Simulation summary

ZrSn2 (Fddd) | PBE | lattice parameter a: 5.706 Å | b lattice parameter: 9.663 Å | lattice constant c: 10.00 Å | ρ: 7.918 g cm⁻³ | mean NN distance: 2.981 Å | smallest interatomic separation: 2.981 Å; vs measured: a = 5.643, b = 9.574, c = 9.927 Å (C54 (TiSi2 type), powder XRD, on the paper's own axes)
ilmenite-type MnNiO3, neutral native O interstitial, vs. pure elements, 40 atoms/cell | r2SCAN | ΔEf: 3.04 eV